First-principles data

WC predicts that gamma TiAl (lattice fixed to that of TiGa) has a bulk modulus of 139 GPa. Experiment gives unstrained TiAl (γ, P4/mmm) a bulk modulus of 110 GPa (298 K).
r²SCAN gives In3Cu5O4 in C2/m (at 5 GPa) a density of states within about 0.4 eV of the Fermi level of 0.124 states/eV per atom.
PW91 gives tetragonal KCaI3 in #127 (lattice fixed to that of KSrI3) a computed band gap of 3.55 eV.
mBJ predicts that trigonal Al3PAs2 in #156 has an electron effective mass of 0.36 electron masses.
r²SCAN gives Pt7PdGeSi7 in Pm (-0.75% uniaxial strain along [001]) a density of states within about 0.4 eV of the Fermi level of 0.252 states/eV per atom, an energy relative to the unstrained cell of 0.506 meV/atom and a uniaxial stress, positive in tension of -1.409 GPa.
PBE gives hexagonal YScO3 in #194 (+3% biaxial (0001) strain at constant perpendicular cell length) an energy relative to the unstrained cell of 25.85 meV/atom and a mean in-plane stress, positive in tension of 9.605 GPa.
PBEsol gives wurtzite LiF in P63mc (-1% biaxial strain in the (0001) plane) (remark: without LO-TO splitting) a highest zone-center phonon of 546 cm⁻¹. Experimentally, unstrained LiF (Fm-3m) has a highest zone-centre phonon of 305.2 cm⁻¹.
PBE predicts that orthorhombic Co2Ge in #62 has a lattice constant a of 5.035 Å, a lattice constant b of 3.827 Å, a lattice constant c of 7.217 Å, a density of 9.098 g/cm³ and a mean distance to the nearest neighbour of 2.372 Å. As measured, it has a = 5.02, b = 3.82, c = 7.26 Å (orthorhombic Co2Si-type, XRD, on the paper's own axes). As measured, Co2Ge (hexagonal, P63/mmc) has a density of 8.91 g/cm³ (theoretical).